Zr6CuGa2 [P-62m]
functional: r2SCAN
lattice parameter along the a axis: 7.817 Å
unit-cell parameter c: 3.439 Å
ρ_calc: 6.847 g/cm^3
mean NN distance: 2.816 Å
mean interatomic distance between gallium and its 9 nearest neighbouring atoms: 2.934 Å

(110)-oriented Sr4Mg3Al surface [P4/mmm, no. 123], 5.7-Å-thick slab
functional: HSE06
vacuum work function: 2.61 eV

rhombohedral BiAlO3, Nb replacing Bi (NbBi), site fraction 1/8
functional: vdW-DF
total magnetization of the cell: 2 Bohr magnetons
largest atomic spin magnetic moment: 1.543 Bohr magnetons

Pb4SnS4Se [Imm2]
functional: PET-OMat-S (machine-learned potential)
cell volume per atom: 27.3 A^3/atom

Ag2HgSnOTe3 [Cm]
functional: PBEsol
cell volume per atom: 27.4 A^3/atom

ZrSnS4 [Imma], (110) surface, 10.3 Å film
functional: PBEsol
ionization energy: 6.20 eV

Na2SVO4F3 [P-1, no. 2], neutral vacant vanadium site (Va(V)) (site 1 of 2), 44 atoms per supercell, pure elements as reference
functional: r²SCAN+rVV10
remark: doubtful: it includes the strain energy of another functional's geometry
formation energy: 7.67 eV

TiTaW [P3m1, no. 156]
functional: r2SCAN
near-Fermi-level density of states (DOS, window half-width ≈ 0.2 eV): 1.006 states/eV per atom
mean magnitude of the group velocity on the Fermi surface: 3.485 10⁵ m/s

YIn2SnSe4 [P2/m, no. 10], neutral Sn-on-In antisite defect (SnIn) (site 1 of 2), cell size N_atoms = 32
functional: WC
near-Fermi-level density of states (DOS, window half-width ≈ 0.4 eV): 0.276 states/eV per atom

MgPtPdAu [Pmmm, no. 47]
functional: PBEsol
near-Fermi-level density of states (DOS, window half-width ≈ 0.4 eV): 0.615 states/eV per atom

CaCo2As2 [P4/nmm]
functional: HSE06
near-Fermi-level density of states (DOS, window half-width ≈ 0.2 eV): 0.300 states/eV per atom
spin polarization near the Fermi level: 1.14 %
largest atomic spin magnetic moment: 1.989 Bohr magnetons
measured: CaCo2As2 (I4/mmm): ordered moment 0.37 μB (for Co, 10 K, saturation magnetisation)

(001)-oriented ZrNbSb surface [I4/mmm, no. 139], 22.3-Å-thick slab
functional: r2SCAN
vacuum work function: 3.35 eV

Sn5Ge7 [P3, no. 143], B replacing Ge (BGe) (next to 4 Sn), site fraction 1/21
functional: HSE06
near-Fermi-level density of states (DOS, window half-width ≈ 0.4 eV): 0.118 states/eV per atom

Al2GeTe [I-42d, no. 122]
functional: MS-PBEl
remark: doubtful: it includes the strain energy of another functional's geometry
ΔH_f: -0.23 eV per atom

(100)-oriented In2GaTe3 surface [I4/mmm, no. 139], 6.4-Å-thick slab
functional: r2SCAN
vacuum work function: 4.82 eV

TiIr2In [P4/mmm, no. 123], neutral Ti-on-Ir antisite defect (TiIr), cell size N_atoms = 32
functional: PBEsol
near-Fermi-level density of states (DOS, window half-width ≈ 0.4 eV): 0.553 states/eV per atom

(110)-oriented WCrFeAl surface [F-43m, no. 216], 8.3-Å-thick slab
functional: PBEsol
vacuum work function: 4.83 eV

TiV6Mo5, film, in (010) orientation,, parent-cubic {110} orientation, thickness of about 13 Å, with replacement of the outermost vanadium by manganese
functional: r2SCAN
remark: doubtful
near-Fermi-level density of states (DOS, window half-width ≈ 0.2 eV): 0.871 states/eV per atom
spin polarization near the Fermi level: -6.77 %
largest atomic spin magnetic moment: 3.332 Bohr magnetons

(001)-oriented Rh2Sn surface [Pnma, no. 62], 4.0-Å-thick slab
functional: SOGGA
vacuum work function: 4.57 eV

Ti2AlC MAX phase [P63/mmc], F substituting for C, 1 in 8
functional: LDA
remark: doubtful: it includes the strain energy of another functional's geometry
substitution energy: -1.61 eV

Sc2InS [R-3m, no. 166]
functional: r2SCAN
lattice parameter along the a axis: 3.573 Å
unit-cell parameter c: 22.66 Å
ρ_calc: 4.709 g/cm^3
mean NN distance: 2.679 Å
smallest interatomic separation: 2.547 Å

Y3PS2 [P-3m1], neutral S-on-P antisite, 24-atom cell, from the pure elements
functional: MACE-MPA-0 (machine-learned potential)
formation energy: -0.59 eV

(100)-oriented SrAg5Se4 surface [Immm, no. 71], 4.2-Å-thick slab
functional: r2SCAN
mean NN distance: 2.605 Å
slab thickness between the outermost nuclei: 3.282 Å
smallest interatomic separation: 2.447 Å

(001)-oriented CrIrCo2 surface [Cmcm, no. 63], 8.0-Å-thick slab
functional: r2SCAN
remark: doubtful
vacuum work function: 4.88 eV

(100)-oriented Ba2Mg6In surface [C2/m, no. 12], 15.9-Å-thick slab
functional: PBEsol
vacuum work function: 2.73 eV

(110)-oriented Ba2TbSbO6 surface [Fm-3m, no. 225], 6.0-Å-thick slab
functional: r2SCAN
remark: doubtful: it includes the strain energy of another functional's geometry
γ_surf: 1.58 J m-2

MgZn6O7 [R3m, no. 160], neutral vacant Zn site (VZn) (site 5 of 6), 42 atoms per supercell, pure elements as reference
functional: MACE-MPA-0+D3(BJ) (machine-learned potential)
formation energy: 4.99 eV

Pd4Te [P-421c], (110) surface, 11.4 Å film
functional: HSE06
near-Fermi-level density of states (DOS, window half-width ≈ 0.2 eV): 0.585 states/eV per atom

Sr2YAsO6 [R-3], Si substituting for As, 1 in 4
functional: MACE-MPA-0 (machine-learned potential)
substitution energy: -3.01 eV

Ag6InSn [P-6m2, no. 187], neutral Sn-on-Ag antisite defect (SnAg) (site 1 of 2), cell size N_atoms = 24
functional: optB86b-vdW
remark: doubtful
near-Fermi-level density of states (DOS, window half-width ≈ 0.4 eV): 0.304 states/eV per atom

ordered Hf0.125Zr0.875N [P-6m2, no. 187], O replacing N (ON) (site 1 of 4), 12.5% O-doped
functional: PBEsol
near-Fermi-level density of states (DOS, window half-width ≈ 0.4 eV): 0.292 states/eV per atom

α-manganese molybdate, Co replacing Mn (CoMn) (site 2 of 2), site fraction 1/4
functional: PBEsol
remark: not the ground state; doubtful: the cell isn't fully relaxed
calculated widest band gap in the vicinity of the Fermi level: 0.812 eV
calculated energy separation between the highest filled and lowest empty states: 0.000 eV